formula  symmetry  experiment  theory  result
Bi2O3  C2/m  Bi2O3 (P21/c): cohesive energy = 1735.6 kJ/mol (298.15 K, enthalpy of atomisation at 298 K); Bi2O3 (α (bismite), P21/c): density = 9.371 g/cm³ (298 K, X-ray density)  r2SCAN+rVV10  mass density 9.22 g/cm3; signed distance to the hull of all other phases (positive above) 91 meV per atom; atomization energy per atom 3.95 eV atom⁻¹
monoclinic KTlO  C2/m, monoclinic  volume = 23.41 Å³/atom (diffraction)  rev-vdW-DF2  V/N 23.4 Å³ per atom